the orthorhombic ordered W0.5Mo0.5(130) surface [#65] was studied in r2SCAN, where its surface energy σ equals 3.6 J/m².

tetragonal HgDy4Se2 [#139] was studied in r2SCAN+rVV10, where its theoretical density equals 9.29 g/cm³, its energy relative to competing phases equals 105 meV atom⁻¹ and its electronic DOS g(EF) equals 0.56 per eV per atom.

barytocalcite Ba0.5Ca0.5CO3 was studied in r2SCAN+rVV10, where its formation energy from the elements equals -2.5 eV per atom.

Within r2SCAN, orthorhombic V11Ge8 [#62] (remark: the magnetic order is undecided) is found to have a net spin moment of 0.0 μB/atom.

When LaAl2Ge2 (P-3m1) is measured, the volume is 22.43 Å³/atom (diffraction). Within r2SCAN+rVV10, LaAl2Ge2 [P-3m1] is found to have a mean atomic volume of 22 Å³ per atom.

Within r2SCAN+rVV10, the (0001) surface of Li2ReBr6 [P-31m] is found to have an ionization potential of 6.8 eV.

Within r2SCAN, SrPtIn [Pnma] is found to have an incompressibility of 70 GPa.

Within r2SCAN, the monoclinic CuZr2Si2(001) surface [#12] is found to have a surface energy σ of 1.9 J/m².

rhombohedral RhFeSr3O6 [#167] was studied in r2SCAN, where its formation energy from the elements equals -2.3 eV per atom.

SrMg4Ag [Pmma] was studied in r2SCAN, where its mean atomic volume equals 26 Å³ per atom.

Within r2SCAN+rVV10, the orthorhombic Ni3LaB(121) surface [#74] (ISPIN = 1) is found to have a work function φ of 3.8 eV.

Within r2SCAN, the rhombohedral HfRa4O6(10-11) surface [#167] (remark: perhaps lowered by a distortion) is found to have a surface energy σ of 0.8 J/m².

The (102) surface of SbTe5 [P2/m] was studied in r2SCAN+rVV10, where its surface energy σ equals 0.4 J/m².

triclinic Fe15O16 [#1] was studied in r2SCAN+U, where its mean atomic volume equals 11 Å³ per atom.

Within r2SCAN, tetragonal SnAl2La2 [#127] is found to have a theoretical density of 5.50 g/cm³, an energy relative to competing phases of 129 meV atom⁻¹, a cohesive energy of 4.23 eV per atom and an electronic DOS g(EF) of 0.45 per eV per atom.

the orthorhombic MnTiB3(010) surface [#63] was studied in r2SCAN, where its molecular H2O adsorption energy (DFT, r2SCAN) equals -0.50 eV.